{"formula": "Bi2Te3", "sg": "R-3m", "xc": "PBE+D3(BJ)", "energy of formation [eV/atom]": -0.23, "observed": "formation enthalpy -79.21 kJ/mol (powder, 298 K, EMF of concentration cells)"}
{"formula": "CoRh3Ag2Cu2", "sg": "P1", "xc": "MACE-MPA-0 (machine-learned potential)", "energy of formation [eV/atom]": 0.19}
{"formula": "D019 MgCd3", "sg": "P63/mmc", "xc": "PBEsol", "energy of formation [eV/atom]": -0.08, "observed": "formation enthalpy -20.8 kJ/mol for MgCd3 (298 K)"}
{"formula": "cuprite (Cu₂O)", "xc": "LDA", "energy of formation [eV/atom]": -0.50, "observed": "formation enthalpy -169 kJ/mol (298 K)"}
{"formula": "Co3CuAg2Sn2", "sg": "Pmm2", "xc": "PET-OMat-S (machine-learned potential)", "energy of formation [eV/atom]": 0.21}
{"formula": "LiS", "sg": "#189", "xc": "r2SCAN", "remark": "doubtful: it includes the strain energy of another functional's geometry", "energy of formation [eV/atom]": -1.05}
{"formula": "PbSnO2", "sg": "Pmma", "case": "sheet, 1 layer", "xc": "vdW-DF-cx", "remark": "doubtful: it includes the strain energy of another functional's geometry", "energy of formation [eV/atom]": -1.17}
{"formula": "Pt5S2Se8", "sg": "C2/m", "xc": "PBE+D3(BJ)", "energy of formation [eV/atom]": -0.39}
{"formula": "LiAgNb2N3F3", "sg": "C2", "xc": "PBEsol", "energy of formation [eV/atom]": -1.55}
{"formula": "ordered WTe₁.₅S₀.₅", "sg": "#8", "xc": "rev-vdW-DF2", "energy of formation [eV/atom]": -0.25}
{"formula": "In2Ga2PSb2As", "sg": "P1", "xc": "PET-MAD-S 1.6+D3(BJ) (machine-learned potential)", "energy of formation [eV/atom]": -0.28}
{"formula": "ordered Hf₀.₅Zr₀.₅Si", "sg": "#26", "xc": "SevenNet-0 (machine-learned potential)", "energy of formation [eV/atom]": -0.89}
{"formula": "hexagonal LaH3O3", "sg": "P63/m", "xc": "SevenNet-0 (machine-learned potential)", "energy of formation [eV/atom]": -2.00, "observed": "formation enthalpy -2.0877 eV/atom (298.15 K)"}
{"formula": "ilmenite-type ZnTiO3", "sg": "R-3", "xc": "PBEsol", "energy of formation [eV/atom]": -2.49, "observed": "formation enthalpy -309.1 kcal/mol (298 K)"}
{"formula": "MoW₂Si₆", "sg": "#21", "xc": "r²SCAN+rVV10", "remark": "doubtful: it includes the strain energy of another functional's geometry", "energy of formation [eV/atom]": -0.33}
{"formula": "Ga₃AsPN", "sg": "#4", "xc": "PBEsol", "energy of formation [eV/atom]": -0.34}